rhombohedral RaIn2Br6 (space group R3) by PET-MAD-S 1.6+D3(BJ) (machine-learned potential) → volume 38.3 Å³ per atom
β-cristobalite SiO2 (space group I-42d), +1.5% biaxial strain in the (110) plane by r2SCAN → volume 15.3 Å³ per atom; vs measured: unstrained SiO2 (P3221): volume 12.54 Å³/atom (diffraction)